{"compound": "In2SeS", "system": "sheet, +0.5% biaxial strain in its plane", "method": "GGA-PBE", "remark": "doubtful", "electron affinity [eV]": 4.53}
{"compound": "ordered PtZr0.5Ti0.5S4", "system": "2D sheet", "method": "rVV10", "ionisation energy [eV]": 6.14}
{"compound": "ordered CuCl0.5Br0.5", "space_group": "P3m1, trigonal", "method": "GGA-PBEsol", "hole effective mass (harmonic mean over directions) [m₀]": 0.545, "G_Hill [GPa]": 11.28, "polycrystalline Young's modulus (Hill) [GPa]": 31.75, "C11 [GPa]": 70.95, "C12 [GPa]": 49.72}
{"compound": "In2BP3", "space_group": "P3m1, trigonal", "method": "GGA-PBE", "density of states N(E) averaged over approximately EF ± 0.2 eV [states/eV per atom]": 0.028}
{"compound": "intermetallic Al2Cu", "space_group": "C2/m, monoclinic", "system": "(001) in-plane biaxial strain of -0.5%", "method": "GGA-PBE", "mean atomic volume [Å3/atom]": 14.6, "measured": "unstrained Al2Cu (I4/mcm): volume = 14.96 Å³/atom (diffraction)"}
{"compound": "Ti2S3O", "space_group": "Amm2", "system": "+1.6% uniaxial strain along [010], other dimensions held", "method": "GGA-PBEsol", "average nearest-neighbour interatomic distance [angstrom]": 2.170, "shortest O nearest-neighbour distance [angstrom]": 1.928, "longest O–neighbour distance in the first coordination sphere [angstrom]": 2.038}
{"compound": "TaNb", "space_group": "Cmmm", "method": "RPBE", "density of states N(E) averaged over approximately EF ± 0.2 eV [states/eV per atom]": 1.380, "mean Fermi speed [10⁵ m/s]": 5.423}
{"compound": "lithium bifluoride (LiHF2)", "space_group": "R-3m, rhombohedral", "method": "GGA-PBEsol", "volumetric mass density [g/cm³]": 2.270, "average nearest-neighbour interatomic distance [angstrom]": 1.361, "lattice parameter a [angstrom]": 2.975, "c lattice constant [angstrom]": 13.15, "average Li-site bond length (6 nearest neighbors) [angstrom]": 2.013, "measured": "density = 2.22 g/cm³, a = 3.003, c = 13.186 Å (CsCl2I type)"}
{"compound": "cadmium pyroborate (Cd2B2O5)", "space_group": "P-1, triclinic", "system": "(010) in-plane biaxial strain of +1.5%", "method": "GGA-PBE", "calculated bandgap [eV]": 2.35}
{"compound": "InBNP", "space_group": "P-6m2, hexagonal", "system": "P = 1 GPa", "method": "PET-OMat-S+D3(BJ) (machine-learned potential)", "mean atomic volume [Å3/atom]": 16.3}
{"compound": "ordered WS1.5Se0.5", "space_group": "Cm, monoclinic", "system": "(100) in-plane biaxial strain of +1%", "method": "PET-OMAD-S+D3(BJ) (machine-learned potential)", "strain energy [meV per atom]": 3.188, "half-trace of the in-plane stress tensor (compression negative) [GPa]": 2.966}
{"compound": "CuPt-ordered In2AsSb", "space_group": "R3m", "method": "GGA-PBE", "formation energy [eV atom⁻¹]": -0.16}